Computed values

We ran rev-vdW-DF2 on the (100) surface of NbP (niobium phosphide) (No. 109) (10.0 Å film) and found that its calculated bandgap energy is 0.00 eV. When bulk NbP (non-centrosymmetric tetragonal, I41md) is measured, the band gap is 0 eV (metallic, no gap).
When the (11-20) surface of LiNbO3-type LiTaO3 (5.1 Å film) is calculated with DFT-PBEsol, the average nearest-neighbor distance is 1.856 Å and the slab thickness d between the centres of the outermost atoms is 4.761 Å.
We ran MACE-MPA-0 (machine-learned potential) on the (11-20) surface of Ni-Hg-Al compound NiHgAl4 (No. 166) (6.2 Å film) and found that its γ_surf is 1.00 J/m^2.
When the (001) surface of Ti-Al compound TiAl (No. 12) (17.3 Å film) is calculated with optB86b-vdW, the E_vac − EF is 3.95 eV.
When the (001) surface of AuO2 (gold oxide) (No. 141) (11.8 Å film) is calculated with DFT-r2SCAN, the calculated bandgap energy is 0.00 eV.
When wurtzite-derived MgGeN2 is calculated with HSE06@PBE, the calculated largest gap near EF is 4.077 eV and the calculated highest occupied to lowest unoccupied eigenvalue gap is 4.077 eV. Measurements on MgGeN2 (Pna21) find a band gap of 4.28 eV (film, optical transmittance).
We ran DFT-PBE on a neutral Ge vacancy in GeSi2N4 (Imma) (56-atom cell) and found that its total spin moment per cell is 3.952 μB and its largest local magnetic moment (spin contribution) is 0.391 μB.
We ran DFT-PBEsol on Mg on the Na site (Mg_Na) (11-fold site) in hexagonal Na3Sb (1 in 18) (remark: doubtful) and found that its unit-cell edge length c is 9.419 Å.
We ran DFT-PBEsol on the (110) surface of Sc-Hf-Cu compound ScHfCu2 (No. 123) (11.3 Å film) and found that its γ_surf is 1.66 J/m^2.
We ran DFT-r2SCAN on the (001) surface of Ag-Cu-Sn compound AgCuSn (No. 139) (6.3 Å film) and found that its average nearest-neighbor distance is 2.687 Å, its slab thickness d between the centres of the outermost atoms is 3.502 Å and its shortest interatomic distance is 2.666 Å.
We ran SCAN on Sb on the Cd site (Sb_Cd) in CdGeO3 ilmenite (12.5% Sb) and found that its calculated largest gap near EF is 1.742 eV and its calculated highest occupied to lowest unoccupied eigenvalue gap is 0.000 eV.
We ran revPBE on Sb on the Sn site (Sb_Sn) (site 1 of 3) in ordered Sn0.375Si0.625 (No. 160) (under +1.6% of biaxial strain in the (0001) plane, 8.33% Sb) and found that its D(E) averaged from about 0.4 eV below to about 0.4 eV above EF is 0.135 states/eV per atom.
When the (110) surface of Mn-Co-Ni compound Mn2CoNi (No. 123) (8.1 Å film) is calculated with DFT (LDA), the E_vac − EF is 4.99 eV.
We ran SevenNet-l3i5 (machine-learned potential) on Sn2Ge6TeSSe6 (No. 8) (remark: doubtful: it includes the strain energy of another functional's geometry) and found that its E_mix (ref. SnGe3SSe3 and SnGe3TeSe3, both Pm) is 0.350 meV per atom.
We ran DFT-PBE on Sn on the As site (Sn_As) (site 3 of 3) in ordered AlP0.4As0.6 (No. 8) (1 in 9) and found that its ΔE_sub is 2.42 eV.
We ran DFT (LDA) on GaAlO3 (gallium aluminum oxide) (No. 148) (remark: doubtful: it includes the strain energy of another functional's geometry) and found that its heat of formation is -2.75 eV atom⁻¹.
When a neutral missing In atom (v_In) (site 1 of 3) in In3AlPAs3 (No. 156) (32-atom cell) is calculated with LAK, the calculated largest gap near EF is 0.945 eV and the calculated highest occupied to lowest unoccupied eigenvalue gap is 0.000 eV.
We ran PET-OMAD-S (machine-learned potential) on the (010) surface of Pt-Ag-Cu compound Pt2AgCu3 (No. 38) (3.7 Å film) and found that its γ_surf is 1.72 J/m^2.
We ran MACE-MPA-0 (machine-learned potential) on FeSe (iron selenide) (No. 194) and found that its V/N is 16.0 Å3/atom. In experiments on it, the volume is 17.02 Å³/atom (diffraction).
We ran DFT-PBEsol on CuPt-ordered InP0.5As0.5 (No. 160) and found that its a-axis length is 4.229 Å and its unit-cell edge length c is 20.78 Å.
When BaSrBi5Sb (barium strontium bismuth antimonide) (No. 123) is calculated with DFT-PBEsol (remark: doubtful: the cell and its end members may not have kept one structure), the E_mix (ref. BaSrBi6 and BaSrSb6, both P4/mmm) is -3.255 meV per atom.
When the (100) surface of SrCu2Sb2 (strontium copper antimonide) (No. 129) (11.5 Å film) is calculated with DFT-r2SCAN (remark: doubtful: it includes the strain energy of another functional's geometry), the γ_surf is 0.65 J/m^2.
We ran DFT-PBEsol on a sheet of Hf2TeSeS2 and found that its ionization potential (IP) is 5.42 eV.
We ran DFT-HSE06 on S on the Br site (S_Br) in a sheet of AuBr (gold bromide) (1 in 18) (remark: doubtful: the k-mesh, or the interpolation on it, may be too coarse) and found that its calculated highest occupied to lowest unoccupied eigenvalue gap is 0.243 eV, its total spin moment per cell is 1 μB and its largest local magnetic moment (spin contribution) is 0.089 μB.
When orthorhombic SnS (No. 62) is calculated with DFT-HSE06, the calculated bandgap energy is 1.42 eV. Experimentally, SnS (Pnma) has a band gap of 1.08 eV (orthorhombic, single crystal, 300 K, indirect, optical absorption).
When Li substituting for Cu in B2 CuPd (Pm-3m) (1 in 16) is calculated with DFT-PBEsol, the ΔE_sub is -0.63 eV.
When the (100) surface of rutile (TiO2) (4.6 Å film) is calculated with HSEsol, the ionization potential (IP) is 9.17 eV. Experimentally, TiO2 (P42/mnm) has an ionisation energy of 8.2 eV ((110) face).
When a (100) film of RuO2 (ruthenium oxide) (about 9 Å thick, with Se for the outermost O) is calculated with DFT-PBEsol, the D(E) averaged from about 0.2 eV below to about 0.2 eV above EF is 0.613 states/eV per atom.
We ran PET-OMat-S (machine-learned potential) on TiVO4 (titanium vanadium oxide) (No. 119) and found that its lowest Γ-point phonon frequency excluding acoustic modes (imaginary reported as negative) is 88.59 cm⁻¹.
When Sn2Ge2AsS2Cl (Pm) is calculated with rev-vdW-DF2, the E_mix (ref. Sn4AsS2Cl and Ge4AsS2Cl, both Pm) is 1.465 meV per atom and the directionally averaged hole effective mass (harmonic mean) is 0.526 m₀.
When Sb on the Ge site (Sb_Ge) in ordered Mg2Sn0.5Ge0.5 (No. 123) (1 in 4) is calculated with PET-OMat-S (machine-learned potential), the ΔE_sub is -0.04 eV.
When Cd on the Al site (Cd_Al) in B2 RuAl (No. 221) (1 in 16) is calculated with DFT-PBEsol (remark: doubtful: two programs disagree under PBEsol), the ΔE_sub is 2.95 eV.